Simulation summary

| formula | symmetry | system | expt. | functional | calculated band gap [eV] |
|---|---|---|---|---|---|
| Bi4GeTe7 | P-3m1, no. 164 | - | band gap 0.21 eV (powder, temperature dependence of resistivity in the intrinsic region) | HSE06, corrected for spin-orbit coupling | 0.2 |
| spinel trigermanium tetranitride | - | based on the r2SCAN crystal structure | - | DD-r²SCANH with spin-orbit coupling | 3.8 |
| olivine lithium iron(II) phosphate | - | DFT+U geometry obtained with the r2SCAN functional | - | LAK | 1.4 |
| joegoldsteinite (manganese thiochromite) | - | - | - | PBE0 | 2.6 |
| ThSi2-type barium digermanide | - | - | BaGe2 (orthorhombic, Pnma): band gap 1.0 eV | B3LYP | 0.0 |
| ferberite (ferrous tungstate) | P2/c, no. 13 | - | - | AM05 | 0.0 |
| orthorhombic caesium lead bromide | Pnma, no. 62 | at the r2SCAN+rVV10 geometry | - | mBJ | 2.9 |
| skutterudite iridium triarsenide | - | - | - | r²SCAN+rVV10 | 0.4 |